First-principles data

r2SCAN gives Ag2CuSbSe4 (I-42m) (remark: without LO-TO splitting) a highest-frequency Γ mode without LO–TO splitting of 215 cm^-1.
LDA predicts that RbMgSb (P4/nmm) (at 0.5 GPa) (remark: without LO-TO splitting) has a highest-frequency Γ mode without LO–TO splitting of 268 cm^-1.
HSE06 predicts that HgZn3Te4 (R3m) (remark: without LO-TO splitting) has a highest-frequency Γ mode without LO–TO splitting of 191 cm^-1.
PBEsol predicts that LaCuSi3 (I4mm) (remark: without LO-TO splitting) has a highest-frequency Γ mode without LO–TO splitting of 355 cm^-1.
PBEsol gives Cd2ZnSe3 (Cc) (remark: without LO-TO splitting) a highest-frequency Γ mode without LO–TO splitting of 211 cm^-1.
r2SCAN gives xenotime-type gadolinium(III) arsenate (+1.12% shear strain between [110] and [001]) (remark: without LO-TO splitting) a highest-frequency Γ mode without LO–TO splitting of 877 cm^-1. In experiments on unstrained GdAsO4 (I41/amd), the highest zone-centre phonon is 887 cm⁻¹ (polarised Raman).
r2SCAN gives MgCd3S4 (P3m1) (+1.5% uniaxial strain along [0001]) (remark: without LO-TO splitting) a highest-frequency Γ mode without LO–TO splitting of 359 cm^-1.
PBEsol gives Rb2PbCd2Se4 (C2/m) (+2% uniaxial strain along [010]) (remark: without LO-TO splitting) a highest-frequency Γ mode without LO–TO splitting of 197 cm^-1.
PET-OMAD-S+D3(BJ) (machine-learned potential) predicts that RbLi2BN2 (I4/mmm) (remark: without LO-TO splitting) has a highest-frequency Γ mode without LO–TO splitting of 1662 cm^-1.
MACE-MPA-0 (machine-learned potential) gives PbSn4O9 (C2) (remark: without LO-TO splitting) a highest-frequency Γ mode without LO–TO splitting of 739 cm^-1.
r2SCAN predicts that CsZnInBr2Cl4 (C2) (remark: without LO-TO splitting) has a highest-frequency Γ mode without LO–TO splitting of 271 cm^-1.
PBEsol gives Sr2ZrTiN4 (P4mm) (on the lattice of Ba2ZrTiN4) (remark: without LO-TO splitting) a highest-frequency Γ mode without LO–TO splitting of 752 cm^-1.